When AgAuCdSiS4 (I-4, tetragonal) is calculated with MVS, the electron effective mass is 0.23 electron masses.
We ran r²SCAN on PdAu2Sn4 (R-3m, rhombohedral) (ε = +3% along [0001], all other strain components zero) (remark: without LO-TO splitting) and found that its highest zone-center phonon is 151 cm⁻¹.
When InGa5BAs7 (R3m, rhombohedral) is calculated with PET-OMAD-S (machine-learned potential), the lowest optical phonon at the zone centre (negative if imaginary) is 30.26 cm⁻¹.
We ran PET-OMAD-S (machine-learned potential) on BaMgAsBr (P4/nmm, tetragonal) (remark: without LO-TO splitting) and found that its highest zone-center phonon is 267 cm⁻¹.
When PbSi3Ge4 (R3m, rhombohedral) (biaxial ε∥ = -1.5%, (0001) plane) is calculated with HSE06, the volume is 23.1 Å³ per atom.
In the lab, RuAl (Pm-3m) shows a volume of 13.39 Å³/atom (diffraction). We ran OFR2 on RuAl (ruthenium aluminide) (P4/mmm, tetragonal) and found that its volume is 13.2 Å³ per atom.
When L11 PtCu (R-3m, rhombohedral) (external pressure of 9 GPa) is calculated with PBEsol, the lowest optical phonon at the zone centre (negative if imaginary) is 123.8 cm⁻¹.
When Zr3TaC2N2 (R-3m, rhombohedral) (biaxial ε∥ = +1.5%, (0001) plane) is calculated with PET-OMat-S (machine-learned potential), the volume is 12.3 Å³ per atom.